PbGe9 (I-4m2, #119) / DFT-HSE06 / calculated Eg: 0.00 eV
Ga2CaSe4 (P-42m, #111) / DFT-HSE06 / calculated Eg: 1.94 eV
Ga4As2BiP (I-4, #82), (110)-plane biaxial strain: +1.6%, cell clamped out of plane / DFT-HSE06 / calculated Eg: 0.40 eV
27R-SiC, -3% uniaxial strain parallel to [1-100] / DFT-HSE06 / calculated Eg: 2.49 eV; vs lab value: unstrained SiC (phase not stated): band gap 2.86 eV (indirect)
Zr4B2SbS (P-6m2, #187) / r2SCAN+SOC / calculated Eg: 0.00 eV
Bi2Mn2Ca (I4/mmm, #139), under an applied pressure of 0.5 GPa / DFT-HSE06 / calculated Eg: 0.31 eV
AgAuIn2 (P-3m1), on the lattice of PdAuIn2 / DFT-HSE06 / calculated Eg: 0.00 eV
Mo2W2Ta (I4/mmm, #139) / DFT-r2SCAN / calculated Eg: 0.00 eV
BiSeBr (P21/m) / HSE06+D3 / calculated Eg: 1.93 eV; vs lab value: BiSeBr (Pnma): optical gap 1.54 eV (light polarised E perpendicular to c)
AlInS3 (R3c, #161), -3% uniaxial strain parallel to [0001] / DFT-HSE06 / calculated Eg: 2.68 eV
Rb3LaI6 (C2/m) / SCAN / calculated Eg: 3.83 eV
Ga5InAs6 (R3, #146) / mBJ / calculated Eg: 1.20 eV
AlRbSiO4 (I-4, #82), keeping the KAlSiO4 lattice / DFT-PBEsol / calculated Eg: 4.83 eV
Rb2CdZrO4 (I-4), on the lattice of K2CdZrO4 / DD-r2SCANH / calculated Eg: 5.94 eV
MoGeAs (P4/nmm, #129), keeping the NbGeAs lattice / MS0 / calculated Eg: 0.00 eV
AlCa3O4F (I4/mcm, #140), keeping the Sr3AlO4F lattice / DFT-PBEsol / calculated Eg: 3.46 eV
MoNbSi2 (P3m1, #156), keeping the NbMoAs2 lattice / DFT-HSE06 / calculated Eg: 0.00 eV
PdV2 (P4/nmm, #129) / DFT-HSE06 / calculated Eg: 0.00 eV
ordered BeZnS1.75Se0.25 (P3m1, #156) / DFT-PBEsol / calculated Eg: 2.66 eV
KAcSe2 (R-3m, #166) / r2SCAN+D3(BJ) / calculated Eg: 2.87 eV
ordered Cs0.5Rb0.5MgBi (P4mm, #99) / DFT-PBEsol / calculated Eg: 0.43 eV
Sc2S3 (R-3, #148), under an applied pressure of 2 GPa / AM05 / calculated Eg: 1.27 eV; vs lab value: Sc2S3 (Fddd) at ambient pressure: band gap 2.53 eV (powder, diffuse reflection spectroscopy)
ordered Mg0.5Zn0.5O (P-3m1, #164), under an applied pressure of 10 GPa / PBE0 / calculated Eg: 4.76 eV; vs lab value: Mg0.5Zn0.5O (alloy): band gap 4.5 eV (film)
MoTiY2O8 (I-4, #82) / mBJ / calculated Eg: 3.09 eV